CeB3C3 (R3m, no. 160)
functional: DFT-r2SCAN
net moment: 0.1 μB per atom

ordered ZnGa0.5Al1.5O4 (Cm, no. 8), -4.5% biaxial strain in the (010) plane, other dimensions held
functional: DFT (LDA)
mean electron mass: 0.37 electron masses

TiGe3O6 (P4/mmm, no. 123)
functional: DFT-PBEsol
density: 5.519 g/cm³
mean distance to the nearest neighbour: 2.026 Å
lattice constant a: 3.808 Å
lattice constant c: 7.506 Å
mean distance from the Ge site to its first shell of neighbours: 2.519 Å

HfSiC2 (P63mc, no. 186), +1% biaxial strain in the (10-10) plane
functional: DFT-PBEsol
lattice constant c: 10.82 Å
density: 7.285 g/cm³
mean distance to the nearest neighbour: 1.949 Å
shortest distance from Hf to its first shell of neighbours: 2.080 Å
longest distance from Hf to its first shell of neighbours: 2.238 Å
strain normal to the (10-10) plane: -0.768 %

Hg6SeS2Te3 (P31m, no. 157)
functional: DFT-PBEsol
volume: 30 Å³ per atom

HfTi2NbN4 (P2/m, no. 10), +1.5% shear strain between [100] and [010]
functional: DFT-PBE
calculated band gap: 0.0 eV

ordered Al0.5Ga0.5N (P3m1, no. 156)
functional: DFT (LDA)
calculated band gap: 2.9 eV

Ga3Al3PAs5 (P3m1, no. 156)
functional: DFT (LDA)
transverse speed of sound in a polycrystal: 3.177 km/s
elastic Debye temperature: 375.9 K

cubic strontium zirconium oxide
functional: LAK
remark: doubtful
hole mass (harmonic mean over directions): 1.307 m_e

B11 TiCu
functional: DFT-PBE
density of states within about 0.2 eV of the Fermi level: 0.594 states/eV per atom
mean Fermi velocity: 3.778 10⁵ m/s

calcite-type manganous carbonate, spins alternating (10-10) planes
functional: DFT-PBE
volume: 11 Å³ per atom
expt.: MnCO3 (R-3c): volume = 10.32 Å³/atom (diffraction)

GeSi2O6 (C2, no. 5), +2% biaxial strain in the (001) plane, other dimensions held
functional: HSE06@PBE
calculated smallest direct gap: 6.605 eV

RbZnCO3F (P-6m2)
functional: DFT (LDA)
energy of formation: -1.9 eV per atom

Ga3TeS2, atomically thin sheet
functional: DFT-PBE
lattice constant a: 3.819 Å
lattice constant b: 19.65 Å
mean distance to the nearest neighbour: 2.426 Å
height between the outermost atoms: 5.370 Å
shortest distance from S to its first shell of neighbours: 2.367 Å
longest distance from S to its first shell of neighbours: 2.410 Å

CoPdSi2 (P21), +1.2% uniaxial strain along [100]
functional: DFT (LDA)
volume: 12 Å³ per atom

ordered W0.5Mo0.5SSe (P-6m2, no. 187), +0.75% uniaxial strain along [1-100]
functional: r2SCAN+D3(BJ)-ATM
mean electron mass: 0.41 electron masses